Computed values

ordered Ge0.5Si2.5N4 (space group R-3m, rhombohedral), at 3 GPa; DFT-PBEsol; CBM effective mass 0.33 m₀
Si1 Ti1 (space group Cmmm, orthorhombic), +2.25% [010]/[001] shear strain; DFT-PBEsol (remark: without LO-TO splitting); highest-frequency Γ mode without LO–TO splitting 365 cm⁻¹
Cl1 Tl1 (space group Fm-3m, cubic), +2.25% strain along [001], no Poisson relaxation; DFT-PBE; min. optical phonon freq. at Γ (imag. as negative) 42.81 cm⁻¹; average electronic part of the relative permittivity 3.957 [experiment: unstrained Cl1 Tl1 (Pm-3m): electronic permittivity 4.76 (293 K)]
ordered Mg0.4Zn0.6O (space group Cm, monoclinic), ε_[100] = +1%, uniaxial; HSE06@PBE; calculated direct gap Eg,dir 3.460 eV [experiment: Mg0.4Zn0.6O (alloy, wurtzite, P63mc): optical gap 4.35 eV (film, 298 K, direct-gap plot, excitonic edge, barrier layer, optical transmittance)]